First-principles data

When CaCoS2O8 [C2/m] (+1% uniaxial strain along [100], other dimensions held) is calculated with DFT-PBEsol, the magnetic moment is 0.2 μB per atom. When Fe2MnPd [Fm-3m, #225] (pressurized to 15 GPa) is calculated with MS-PBEl, the magnetic moment is 2.0 μB per atom. As measured, unstrained TaS2 (P63/mmc) has a volume of 19.18 Å³/atom (diffraction). When 2H-TaS2 [P63/mmc] (+0.5% biaxial strain in the (0001) plane) is calculated with r2SCAN+D3(BJ), the volume is 19 Å³ per atom. We ran DFT-PBEsol on KTlZn2P2 [P-3m1, #164] and found that its hole mass (harmonic mean over directions) is 0.189 m_e, its shear modulus (Hill average) is 28.12 GPa, its Young's modulus (Hill average) is 69.75 GPa, its elastic constant C11 is 121.4 GPa and its elastic constant C12 is 41.32 GPa. When CsPdC2N2Br [I4/mmm, #139] is calculated with GLLB-SC, the calculated smallest direct gap is 2.399 eV. We ran DFT-r2SCAN on Ag3PSe4 [P-43m, #215] and found that its volume is 25 Å³ per atom. We ran SevenNet-l3i5 (machine-learned potential) on CdMg7S6Se2 [P3m1, #156] and found that its bulk modulus is 52 GPa. When BaLaNO [R3m, #160] ((0001)-plane biaxial strain: -1.6%) is calculated with DFT-PBEsol, the hole mass (harmonic mean over directions) is 1.038 m_e, the energy relative to the unstrained cell is 6.047 meV/atom and the mean in-plane stress, positive in tension is -3.052 GPa.